Simulation summary

compound & space group & case & theory & remark & result & expt. \\
\hline
monoclinic Cu2 Ga2 S1 Se3 & C2, no. 5 & neutral V_Ga center, 32-atom supercell, referenced to the pure elements & PBE & - & formation energy E_f 2.41 eV & - \\
CsMn2P2 & I4/mmm & - & PBE & - & near-Fermi-level density of states (DOS, window half-width ≈ 0.4 eV) 0.678 states/eV per atom; spin polarization ratio near the Fermi energy -62.33 %; largest local spin magnetic moment μ_spin 1.877 μ_B & ordered moment 2.94 μB (for Mn, 3.5 K, neutron powder diffraction) \\
rocksalt caesium chloride & - & - & PBEsol & - & calculated lowest direct bandgap 4.730 eV & CsCl (CsCl type, Pm-3m): band gap 8.3 eV (mostly low-temperature values) \\
Sr2NiWO6 & I4/m & (100) surface, 5.6 Å film & PBE & not the ground state & E_surf 0.79 J/m2 & - \\
trigonal Pt3 Se4 Te2 & P3m1, no. 156 & S_Se center (site 1 of 4), substitution level 1/16 & PBE+D3(BJ) & - & near-Fermi-level density of states (DOS, window half-width ≈ 0.4 eV) 0.298 states/eV per atom & - \\
zabuyelite (dilithium carbonate) & - & (001) slab, 5.8 Å thick film & PBEsol & - & electron affinity (EA) 0.51 eV & - \\
GaAlP2 & I-42d & Si substituting for Al, 1 in 8 & r2SCAN & doubtful & total spin magnetic moment of the cell 0.478 μ_B; largest local spin magnetic moment μ_spin 0.045 μ_B & - \\
(010)-oriented monoclinic Mo2 Nb1 W2 surface & Cm, no. 8 & 9.0 Å thick film & PBE & - & E_surf 2.91 J/m2 & - \\
(100)-oriented orthorhombic Mo1 Si4 W1 surface & Cmmm, no. 65 & 6.8 Å thick film & LDA & - & near-Fermi-level density of states (DOS, window half-width ≈ 0.2 eV) 0.645 states/eV per atom & - \\
(010)-oriented MnP-type platinum monosilicide surface & - & 7.2 Å thick film & PBE+rVV10L & doubtful: it includes the strain energy of another functional's geometry & E_surf 1.76 J/m2 & - \\
rhombohedral Cr4 S3 Se3 & R3, no. 146 & neutral V_Cr center (site 1 of 4), 30-atom supercell, referenced to the pure elements & PBEsol & doubtful & formation energy E_f 2.39 eV & - \\
rhombohedral C1 Si3 & R3̄m, no. 166 & S_C center, substitution level 1/8 & LDA & - & near-Fermi-level density of states (DOS, window half-width ≈ 0.4 eV) 0.121 states/eV per atom & - \\
(001)-oriented B1 zirconium mononitride surface & - & 4.6 Å thick film & PBE & - & work function Φ 2.47 eV & ZrN (Fm-3m): work function 3.9 eV \\
trigonal Pb1 Sb4 Te7 & P3̄m1, no. 164 & Sn_Sb center (site 1 of 2), 25% Sn substitution & rVV10 & - & a-axis lattice constant 4.414 Å; cell length c 24.26 Å; average distance from the dopant site to its 6 nearest neighbors 3.171 Å; lattice volume change on a per-atom basis -0.687 % & - \\
(100)-oriented tetragonal tetrapalladium sulfide surface & P4̄2₁c, no. 114 & 5.1 Å thick film & r2SCAN & doubtful: it includes the strain energy of another functional's geometry & E_surf 1.05 J/m2 & - \\
(010)-oriented monoclinic Ge2 Se3 Sn1 surface & Cm, no. 8 & 6.0 Å thick film & HSEsol & - & calculated lowest direct bandgap 1.040 eV & - \\
YSc2N3 & P-3m1 & (10-10) surface, 8.5 Å film & PBEsol & - & work function Φ 3.65 eV & - \\
monoclinic Ge1 Se6 Sn2 & C2/m, no. 12 & - & PBE+D3(BJ) & - & volume per atom 24.6 Å3/atom & - \\
Bi4O4TeSe & Cmmm & - & MACE-MPA-0 (machine-learned potential) & - & polycrystalline shear modulus in the Voigt-Reuss-Hill approximation 23.75 GPa; Young's modulus (Voigt–Reuss–Hill average) 65.25 GPa; maximum zone-centre phonon frequency ω_max of the modelled cell 454.5 cm-1; alloy formation enthalpy from the I4/mmm parent compounds Bi₂O₂Se and Bi₂O₂Te 8.690 meV atom⁻¹ & - \\
monoclinic As4 In5 N1 & Cm, no. 8 & neutral V_As center (site 4 of 4), 30-atom supercell, referenced to the pure elements & LDA & doubtful: it includes the strain energy of another functional's geometry & formation energy E_f 2.21 eV & - \\
graphite (C) & P63/mmc & neutral C vacancy (site 1 of 2), 48-atom cell & rev-vdW-DF2 & - & average outward relaxation of the first-neighbor shell around the defect 0.014 Å; maximum host-atom displacement 0.036 Å & - \\
IrCo2NiSi4 & Pm & Fe substituting for Co (site 1 of 2), 1 in 8 & r2SCAN & doubtful: it includes the strain energy of another functional's geometry & substitutional energy 0.58 eV & - \\
orthorhombic Ag2 Ba1 Se4 Sn1 & I222, no. 23 & - & optB88-vdW & - & calculated lowest direct bandgap 0.550 eV & - \\
hexagonal Ag1 Co1 & P6̄m2, no. 187 & - & LDA & without LO-TO splitting & ω_max(Γ) 245 cm-1 & - \\
trigonal magnesium orthogermanate & P3̄m1, no. 164 & N_O center (site 1 of 2), substitution level 1/16 & PBE & - & total spin magnetic moment of the cell 0.998 μ_B & - \\
Hf3TiC4 & R-3m & neutral B interstitial, 32-atom cell, from the pure elements & PBE & - & formation energy E_f 2.94 eV & - \\
spinel MgAl₂Se₄ & - & - & PBEsol & - & static relative permittivity 11.8 & - \\
Ga3Te2Se & Cm & - & GLLB-SC & - & calculated E_gap 1.19 eV & Ga3Te2Se (alloy, C2/m): band gap 1.78 eV (nanostructure, room-temperature photoluminescence) \\
γ-indium(II) selenide & R3m, no. 160 & neutral V_In center (site 2 of 2), In-rich limit, 28-atom supercell & r2SCAN+rVV10 & doubtful: it includes the strain energy of another functional's geometry & formation energy E_f 2.69 eV & - \\
trigonal B1 Ga1 Sb2 & P3m1, no. 156 & - & PBEsol & - & a-axis lattice constant 3.970 Å; cell length c 6.703 Å; crystallographic density D_x 5.882 g/cc; mean nearest-neighbour distance 2.380 Å; shortest interatomic distance 2.293 Å & - \\
delafossite PtCoO₂ & - & neutral V_Co center, supercell of 28 atoms & PBEsol & - & average outward relaxation of the first-neighbor shell around the defect 0.081 Å; maximum host-atom displacement 0.084 Å & - \\
tetragonal Cl1 O1 P1 Sb2 & P4/nmm, no. 129 & - & SevenNet-0 (machine-learned potential) & without LO-TO splitting & ω_max(Γ) 455 cm-1 & - \\